First-principles data

Formula & Symmetry & Case & Functional & Remark & Result & measured \\
\hline
Al4Ti3C6 & R-3m, rhombohedral & Zr dopant on a Ti site (site 2 of 2), 1/12 substitution & HSE06 hybrid DFT & - & N(E) within ~0.4 eV of E_F 0.108 states/eV per atom & - \\
(010)-oriented CaH2PbO2Br2 surface & Cm, monoclinic & 7.8 Å slab & HSEsol & - & computed E_gap 4.34 eV & - \\
(10-10)-oriented CaAg2Ga surface & R-3m, rhombohedral & 6.5 Å slab & DFT (PBEsol) & - & specific surface energy 0.88 J/m² & - \\
low-temperature orthorhombic La2CuO4 & - & Cr dopant on a Cu site, 1/4 substitution & r2SCAN+rVV10 & doubtful: it includes the strain energy of another functional's geometry & ΔE_sub -3.17 eV & - \\
IrRh & Pmmn, orthorhombic & - & DFT-LDA & - & N(E) within ~0.4 eV of E_F 1.113 states/eV per atom & - \\
Ag3Sn4 & C2/m, monoclinic & - & r2SCAN+SOC & - & computed E_gap 0.00 eV & - \\
MgZrPdCu & F-43m, cubic & neutral antisite Mg on the Pd sublattice, supercell size: 32 atoms, reference: pure elements & DFT-LDA & doubtful: it includes the strain energy of another functional's geometry & formation enthalpy 1.64 eV & - \\
La3Bi2Se & P-3m1 & (10-10) surface, 11.7 Å film & HSE03 & - & computed E_gap 0.00 eV & - \\
SrV2O6 & C2/m, monoclinic & - & r2SCAN meta-GGA & - & volume per atom 13.1 Å³/atom & SrV2O6 (Pnma): volume = 12.49 Å³/atom (diffraction) \\
Co3Cu4 & Imm2 & (010) surface, 8.9 Å film & DFT (PBEsol) & - & magnetic moment per atom 0.70 μB/atom & - \\
tetragonal Pt2Si & - & - & mBEEF & - & volume per atom 14.9 Å³/atom & volume = 15.49 Å³/atom (diffraction) \\
ilmenite CdSnO3 & - & C dopant on an O site, 1/24 substitution & r2SCAN+D3(BJ) & - & ΔE_sub 7.73 eV & - \\
(100)-oriented MgLu2Ge2 surface & P4/mbm, tetragonal & 10.6 Å slab & optB88-vdW & - & electron work function 3.10 eV & - \\
Pt2Ag & P3, trigonal & neutral Ag vacancy (next to 5 Ag and 7 Pt), supercell size: 36 atoms & r2SCAN meta-GGA & - & average nearest-neighbor outward relaxation at the defect site -0.053 Å; maximum host-atom displacement Δr_max 0.087 Å & - \\
ScSeS & C2/m & - & DFT (PBEsol) & - & wavenumber of the lowest-lying optical phonon at the Brillouin zone centre (negative if imaginary) 57.26 cm^-1 & - \\
(110)-oriented Sc5As4S surface & I4/m, tetragonal & 12.0 Å slab & DFT-LDA & doubtful: it includes the strain energy of another functional's geometry & specific surface energy 1.33 J/m² & - \\
(110)-oriented CdHg2Se2Te surface & Cmc21, orthorhombic & 13.2 Å slab & r2SCAN+D3(BJ)-ATM & doubtful: it includes the strain energy of another functional's geometry & specific surface energy 0.27 J/m² & - \\
SrRh4P3 & P4/mmm, tetragonal & neutral Rh vacancy, supercell size: 32 atoms & PBEsol+DMFT & - & long-time d-shell moment in the paramagnet (maximum over sites) 0.059 Bohr magnetons; max. instantaneous d moment 1.213 Bohr magnetons & - \\
FeAl & Imma, orthorhombic & - & DFT-LDA & - & magnetic moment per atom 0.84 μB/atom & - \\
Ti4In & - & (010) thin film, thickness ≈ 8 Å, indexed as {001} in the underlying tetragonal cell, Al substituted for the outermost In & DFT (PBEsol) & - & N(E) within ~0.2 eV of E_F 1.498 states/eV per atom; spin polarisation of the electronic states near the Fermi level 7.48 %; largest atomic spin magnetic moment 0.425 Bohr magnetons & - \\
LiZnCl3 & C2/m, monoclinic & two-dimensional structure, 2 monolayers & r2SCAN+D3(BJ) & - & ionization potential 8.16 eV & - \\
Sc4PdAg3 & P4/mmm, tetragonal & neutral Sc vacancy (8-fold site), supercell size: 32 atoms & r2SCAN meta-GGA & - & average nearest-neighbor outward relaxation at the defect site -0.085 Å; maximum host-atom displacement Δr_max 0.160 Å & - \\
Mg2Cd3SeSTe3 & C2221, orthorhombic & - & HSE06 hybrid DFT & - & Mg2Cd3Se2Te3–Mg2Cd3S2Te3 mixing energy (I-4m2 endmembers as reference) 0.404 meV per atom & - \\
Mg2Sc2Zr & - & (001) thin film, ca. 11 Å thick, in the ordered crystal's own setting & rev-vdW-DF2 & - & N(E) within ~0.2 eV of E_F 1.184 states/eV per atom & - \\